Simulation summary

HSE06 run on zirconium iridium nickel silicide ZrIrNiSi₂ (I4̄m2), in the unit cell of ZrCoNiSi₂ finished: lowest Γ-point phonon frequency excluding acoustic modes (imaginary reported as negative) = 151.6 cm^-1
PBEsol run on intermetallic Zn₃IrSn₈ (Pm3̄m) finished: lowest Γ-point phonon frequency excluding acoustic modes (imaginary reported as negative) = 49.48 cm^-1
HSE06 run on potassium silver lead fluoride KAgPbF₆ (P312) finished: lowest Γ-point phonon frequency excluding acoustic modes (imaginary reported as negative) = 30.07 cm^-1
PBEsol run on MgZn2O3 (P63mc) finished: lowest Γ-point phonon frequency excluding acoustic modes (imaginary reported as negative) = 53.71 cm^-1, average κ_L at 300 K = 31.44 W/m-K, κ_L perpendicular to c at 300 K = 36.20 W/m-K, lattice thermal conductivity κ_L along c at 300 K = 21.92 W/m-K, isotropic average of the lattice thermal conductivity tensor at 300 K in the absence of isotopic disorder = 33.98 W/m-K
r²SCAN run on wurtzite BP (P63mc), -1.6% uniaxial strain along [0001] finished: lowest Γ-point phonon frequency excluding acoustic modes (imaginary reported as negative) = 220.3 cm^-1, average κ_L at 300 K = 452.4 W/m-K, κ_L perpendicular to c at 300 K = 471.1 W/m-K, lattice thermal conductivity κ_L along c at 300 K = 415.0 W/m-K, isotropic average of the lattice thermal conductivity tensor at 300 K in the absence of isotopic disorder = 492.4 W/m-K [observed: unstrained BP (F-43m): thermal conductivity = 350 W/(m K) (300 K), thermal conductivity = 490 W/(m K); unstrained BP (zincblende, F-43m): thermal conductivity = 4.6 W/(cm K)]
PET-OMat-S (machine-learned potential) run on MgCu₂GeTe₄ (I4̄2m) finished: lowest Γ-point phonon frequency excluding acoustic modes (imaginary reported as negative) = 45.32 cm^-1
HSE06 run on B35 FeGe finished: lowest Γ-point phonon frequency excluding acoustic modes (imaginary reported as negative) = 95.14 cm^-1
r²SCAN run on In₇N₂P₄As (R3m), under uniaxial strain of -2.25% in the [112̄0] direction finished: lowest Γ-point phonon frequency excluding acoustic modes (imaginary reported as negative) = 28.23 cm^-1
HSE06 run on CdZn₄S₂Te₃ (R3m), (101̄0)-plane biaxial strain: +0.8% finished: lowest Γ-point phonon frequency excluding acoustic modes (imaginary reported as negative) = 29.56 cm^-1
PBEsol run on InAlO3 (R3m), +1% uniaxial strain along [11-20] finished: lowest Γ-point phonon frequency excluding acoustic modes (imaginary reported as negative) = 179.2 cm^-1, average κ_L at 300 K = 26.58 W/m-K, κ_L perpendicular to c at 300 K = 28.25 W/m-K, lattice thermal conductivity κ_L along c at 300 K = 23.25 W/m-K, isotropic average of the lattice thermal conductivity tensor at 300 K in the absence of isotopic disorder = 26.63 W/m-K
PBEsol run on Li₂GeMoN₄ (I4̄), (001)-plane biaxial strain: +1% finished: lowest Γ-point phonon frequency excluding acoustic modes (imaginary reported as negative) = 234.5 cm^-1
PBEsol run on calcium niobium oxide Ca₃NbO₄ (P2/c) finished: lowest Γ-point phonon frequency excluding acoustic modes (imaginary reported as negative) = -70.37 cm^-1
vdW-DF-C09 run on potassium osmium fluoride KOsF₆ (R3̄m) finished: lowest Γ-point phonon frequency excluding acoustic modes (imaginary reported as negative) = -66.53 cm^-1
rev-vdW-DF2 run on Sn₃Ge₂Pb (I4̄m2) finished: lowest Γ-point phonon frequency excluding acoustic modes (imaginary reported as negative) = 26.40 cm^-1
CAM-B3LYP run on lanthanum scandium indium oxide La₂ScInO₆ (R3̄), in the unit cell of La₂AlInO₆ finished: lowest Γ-point phonon frequency excluding acoustic modes (imaginary reported as negative) = -63.29 cm^-1
r²SCAN run on CdGaAsSe (R3m), in the unit cell of CdInAsSe finished: lowest Γ-point phonon frequency excluding acoustic modes (imaginary reported as negative) = 51.40 cm^-1